| formula | space group | system | expt. | functional | result |
|---|---|---|---|---|---|
| LuMg₂₄Al₁₅N₃₂ | P1 | - | - | r2SCANh | theoretical band gap Eg 4.0 eV |
| Ruddlesden–Popper NaLaTiO₄ | - | no spin | - | r2SCAN | formation energy -3.2 eV/atom |
| Ge3Te4 | R-3m | - | - | r2SCAN+D4 | modulus of rigidity 8 GPa; E 22 GPa |
| diuranium pentoxide (U₂O₅) | C2/c | - | - | HSE06 | theoretical band gap Eg 3.1 eV |
| Sr₄Bi₂O | I4mm | substitutional germanium on the bismuth site | - | the study of a defect (r2SCAN+rVV10, against HSE06's band edges, with one trapped carrier's self-interaction removed) | ΔHf of the defect at EF = E_VBM + Eg/2 in its most favorable growth limit 0.28 eV |
| Sr₃Bi₄ | Cmcm | (0 0 1)-oriented surface | - | r2SCAN | surface energy γ 0.4 J m-2 |
| Sr₂AlO₃Br | P4/nmm | - | - | r2SCAN | modulus of rigidity 32 GPa; E 77 GPa |
| Y₂OS₂ | P2₁/c | - | volume 19.20 Å³/atom (293 K, diffraction) | r2SCAN | cell volume per atom 19 Å³ per atom |
| Ti₃W₂Re₃ | Immm | (0 0 1)-oriented surface | - | r2SCAN | r2SCAN E_ads(H₂O, molecular) -0.65 eV |
| Ca₄FeO₆ | R3̄c | - | - | HSE06 | theoretical smallest valence-to-conduction band separation at the same k-point 2.83 eV |
| Sr2SiO4 | Pnma | - | - | r2SCAN | compression modulus 82 GPa |
| CaFeO3 | Pnma | (010) surface | - | r2SCAN | surface energy γ 1.2 J m-2 |
| Ti2W | P-3m1 | (0001) surface | - | r2SCAN | workfunction 3.4 eV |
| platinum(II,IV) oxide (Pt₃O₄) | Pm3̄n | - | - | r2SCAN | modulus of rigidity 63 GPa; E 173 GPa |
| chalcopyrite lithium gallium telluride | - | neutral vacancy on the gallium sublattice | - | r2SCAN | vacancy-induced change in total magnetic moment 1 μB |
| Ca₅Ni₂Sb | I4/mcm | (1 0 5)-oriented surface, no spin | - | r2SCAN | surface energy γ 0.7 J m-2 |